Within HSE, a sheet of VTe2 is found to have a largest spin moment on one atom of 1.792 μB.
orthorhombic CoVO2F2 (Ama2) was studied in PBE+U, where its largest spin moment on one atom equals 2.740 μB.
Within LDA, VTi3O8 (C222) is found to have a largest spin moment on one atom of 0.802 μB.
Within LDA, monoclinic NiPS3 (C2/m) (+4.5% [100]/[010] shear strain) is found to have a largest spin moment on one atom of 0.952 μB. Experiment gives unstrained NiPS3 (monoclinic layered honeycomb, C2/m) an ordered moment of 1.05 μB (for Ni, quoted from earlier experiment).
triclinic PdFe3F8 (P1) was studied in r²SCAN, where its largest spin moment on one atom equals 3.810 μB.
Within r²SCAN, monoclinic VCuI2F (C2/m) is found to have a largest spin moment on one atom of 2.073 μB.
Within vdW-DF-cx, Mn2P2S3Se3 (R3) is found to have a largest spin moment on one atom of 4.214 μB. In experiments on MnPS1.5Se1.5 (alloy, layered rhombohedral, MnPSe3 type, R-3), the ordered moment is 4.37 μB (for Mn, 15 K, neutron magnetic PDF).
Ca2V2O7 (P-1) was studied in r²SCAN, where its largest spin moment on one atom equals 0.000 μB.
Within PBE+U, rhombohedral Rb4SrMn3F12 (R-3m) is found to have a largest spin moment on one atom of 4.660 μB.
Within GGA-PBE, tetragonal Li2Mn2PAs (P4mm) is found to have a largest spin moment on one atom of 3.037 μB.
Within PBE+U, CoNi2F6 (P42/mnm) is found to have a largest spin moment on one atom of 2.790 μB.
orthorhombic CdCrNiO4 (Cmcm) was studied in r²SCAN, where its largest spin moment on one atom equals 1.880 μB.
Mn4V2O13 (Fmmm) was studied in PBE+U, where its largest spin moment on one atom equals 3.290 μB.
Within PBE+U, monoclinic AgNiP2O7 (Cc) is found to have a largest spin moment on one atom of 1.800 μB.
Within mBJ, pyrophanite (MnTiO3) (remark: not the ground state) is found to have a largest spin moment on one atom of 4.479 μB. In the lab, it shows an ordered moment of 4.55 μB (powder, for Mn, 4.2 K, neutron diffraction).
rhombohedral Li8VO6 (R-3) (under biaxial strain of +2.25% in the (0001) plane, other dimensions fixed) was studied in GGA-PBE, where its largest spin moment on one atom equals 1.076 μB.
Within PBE+U, monoclinic InVSi2O6 (C2/c) is found to have a largest spin moment on one atom of 1.930 μB.
Within PBE+U, orthorhombic GdNi2GaSi2 (Cmcm) is found to have a largest spin moment on one atom of 6.970 μB.
Within HSEsol, monoclinic LiNiP2O7 (C2) (biaxial ε_∥ = -0.8%, (100) plane) is found to have a largest spin moment on one atom of 0.915 μB.
Within HSE, orthorhombic CrVO4 (Cmmm) (starting from the P2/m structure) is found to have a largest spin moment on one atom of 2.750 μB. As measured, CrVO4 (Cmcm) has an ordered moment of 2.1 μB (for Cr, 4.2 K).
trigonal VSn2S6 (P-3m1) (uniaxial ε_[0001] = +3%, ε_⊥ = 0) was studied in HSE, where its largest spin moment on one atom equals 1.195 μB.
Within WC, cubic LaCoO3 (Pm-3m) (remark: doubtful) is found to have a largest spin moment on one atom of 1.388 μB.
Within GGA-PBE, tetragonal Ca2Mn2N (P4/mmm) (remark: doubtful: differences from other cells or methods may come from unequal k-meshes, smearings or other settings) is found to have a largest spin moment on one atom of 3.243 μB.
Within r²SCAN, cubic Pb2NiWO6 (Fm-3m) (+1% uniaxial deformation along [001]) is found to have a largest spin moment on one atom of 1.701 μB, an energy relative to the unstrained cell of 0.548 meV/atom and a uniaxial stress, positive in tension of 1.527 GPa.